## VCo3 [Pm-3m]
HSEsol results
calculated VBM–CBM gap: 0.00 eV

## CsRbIn2O2 [Cm], (010) surface, 3.6 Å film
r2SCAN+D3(BJ)-ATM results
remark: doubtful: the cells may differ in a second way, such as a distortion that only some of them made, so their differences needn't come from the stated change
calculated VBM–CBM gap: 2.03 eV

## VNiSi [Pnma]
hybrid DFT (HSE06) results
calculated VBM–CBM gap: 0.00 eV

## Pd$_{2}$Ni$_{2}$AsP [P4mm, tetragonal]
HSEsol results
calculated VBM–CBM gap: 0.00 eV

## Sc$_{4}$TiN$_{5}$ [I4/mmm, tetragonal], (110) face, 4.4 Å film
HSEsol results
calculated VBM–CBM gap: 0.00 eV

## PdAgF$_{4}$ [C2/m, monoclinic]
hybrid DFT (HSE06) results
calculated VBM–CBM gap: 0.00 eV

## LaScVAsO$_{8}$ [I-4m2, tetragonal]
DSH results
calculated VBM–CBM gap: 6.40 eV

## MgZn6Ga2 [Immm]
hybrid DFT (HSE06) results
calculated VBM–CBM gap: 0.00 eV

## Hf4ZnAlN2 [P-6m2], (11-20) surface, 6.4 Å film
DFT (r2SCAN) results
calculated VBM–CBM gap: 0.00 eV

## BaZrWN$_{4}$ [P2$_{1}$/m, monoclinic], (100) face, 10.9 Å film
hybrid DFT (HSE06) results
calculated VBM–CBM gap: 2.40 eV

## Nb$_{2}$MoGa$_{2}$ [P4/mbm, tetragonal], (101) face, 10.9 Å film
hybrid DFT (HSE06) results
calculated VBM–CBM gap: 0.00 eV

## Ti$_{4}$Ni$_{2}$P$_{3}$ [Amm2, orthorhombic], (010) face, 5.4 Å film
PBEsol+DMFT results
calculated VBM–CBM gap: 0.00 eV

## Mo2STe3 [Pmn21]
GW (G0W0 from HSE06) results
calculated VBM–CBM gap: 1.00 eV

## V$_{3}$Co$_{7}$ [C2/m, monoclinic]
DFT (r2SCAN) results
calculated VBM–CBM gap: 0.00 eV

## Y$_{4}$Co$_{2}$Pd [C2/m, monoclinic]
hybrid DFT (HSE06) results
calculated VBM–CBM gap: 0.00 eV

## In$_{2}$Al$_{3}$P$_{3}$As$_{2}$ [Imm2, orthorhombic], (100) face, 8.1 Å film
DFT (PBEsol) results
calculated VBM–CBM gap: 1.13 eV

## Ca$_{2}$PtP [Amm2, orthorhombic]
HISS results
calculated VBM–CBM gap: 0.00 eV

## alpha-Rb$_{2}$Te [Pnma, orthorhombic], (001) face, 10.9 Å film
WC results
calculated VBM–CBM gap: 1.92 eV
measured: bulk Rb2Te (phase not stated): band gap = 3.3 eV

## NaAg$_{2}$Cl$_{3}$ [I4/mmm, tetragonal]
r2SCAN-L results
calculated VBM–CBM gap: 1.74 eV

## In$_{3}$GaPAs$_{3}$ [Cm, monoclinic]
PBEsol+D3 results
calculated VBM–CBM gap: 0.00 eV

## Cd$_{4}$ZnHgTe$_{6}$ [P1, triclinic]
TASK results
calculated VBM–CBM gap: 1.55 eV

## Sb$_{4}$STe$_{5}$ [C2/m, monoclinic]
HSE06+D3 results
calculated VBM–CBM gap: 0.26 eV

## MgGaAlO$_{4}$ [Imma, orthorhombic]
B3PW91 results
calculated VBM–CBM gap: 6.01 eV

## BaSrY$_{2}$F$_{10}$ [C2/m, monoclinic]
hybrid DFT (HSE06) results
calculated VBM–CBM gap: 8.42 eV

## TiPtO4 [I41md]
HSEsol results
calculated VBM–CBM gap: 2.26 eV

## SrTiNiAs$_{2}$ [I-4m2, tetragonal], (100) face, 3.9 Å film
HSEsol results
calculated VBM–CBM gap: 1.35 eV

## RbF2 [I4/mmm]
HISS+SOC results
calculated VBM–CBM gap: 0.00 eV

## BaZn$_{2}$AlSn [I4mm, tetragonal], (100) face, 4.6 Å film
hybrid DFT (HSE06) results
calculated VBM–CBM gap: 0.00 eV

## TlO4Br [Pnma], (001) surface, 7.6 Å film
hybrid DFT (HSE06) results
calculated VBM–CBM gap: 4.90 eV

## Ag$_{2}$AsSe$_{3}$ [Imm2, orthorhombic], (100) face, 9.1 Å film
DFT (LDA) results
calculated VBM–CBM gap: 0.52 eV

## PtSn4-type IrSn$_{4}$, (010) face, 17.2 Å film
hybrid DFT (HSE06) results
calculated VBM–CBM gap: 0.00 eV
measured: bulk IrSn4 (I41/acd): band gap = 0 eV (a metal, no gap)

## NaAgF2 [C2/m], (100) surface, 13.6 Å film
DFT (LDA) results
calculated VBM–CBM gap: 1.93 eV